DFT results

monoclinic Co1 I3 [C2/m, no. 12] was studied in LDA, where its calculated min. direct gap equals 0.548 eV. Within mBJ, monoclinic Bi1 Nb1 O6 Pb2 [C2/m, no. 12] is found to have a calculated min. direct gap of 2.486 eV. Cd3BeTe4 [R3m] was studied in PBEsol, where its calculated min. direct gap equals 0.955 eV. pyrochlore yttrium zirconate was studied in HSEsol, where its calculated min. direct gap equals 4.421 eV. Within HSE06+D3, trigonal S2 Se2 Sn1 Zr1 [P3̄m1, no. 164] (on the lattice of TiSnS2Se2) is found to have a calculated min. direct gap of 1.645 eV. rhombohedral Sb3 Sc1 Se6 [R3̄m, no. 166] was studied in r²SCAN+rVV10 (remark: doubtful: the gap is so narrow that the bands may be crossed or inverted), where its calculated min. direct gap equals 0.169 eV. Within HSE06, SnHg3Se4 [I-42m] (+2% uniaxial strain along [100]) is found to have a calculated min. direct gap of 1.605 eV, a total energy per atom referenced to zero strain of 0.679 meV per atom and a longitudinal stress in uniaxial tension (+) or compression (−) of 0.370 GPa. orthorhombic Cs1 Hg1 Se3 Y1 [Cmcm, no. 63] was studied in GW (G0W0@HSE06), where its calculated min. direct gap equals 2.799 eV. Measurements on Cs1 Hg1 Se3 Y1 (Cmcm) find a band gap of 2.54 eV (orthorhombic, single crystal, (001) face, measured on (001) crystal face). TiO2(B) [C2/m] was studied in r2SCAN, where its calculated min. direct gap equals 3.392 eV. When TiO2 (anatase, I41/amd) is measured, the smallest direct gap is 3.98 eV (experiment quoted from earlier work). Within DD-RSH-CAM, C6H5ClN2 [P-1] is found to have a calculated min. direct gap of 5.415 eV. trigonal Br6 In1 Pb1 Sc1 [P312, no. 149] was studied in DSH, where its calculated min. direct gap equals 4.351 eV. trigonal Al2 As1 P1 [P3m1, no. 156] was studied in HSEsol, where its calculated min. direct gap equals 2.610 eV.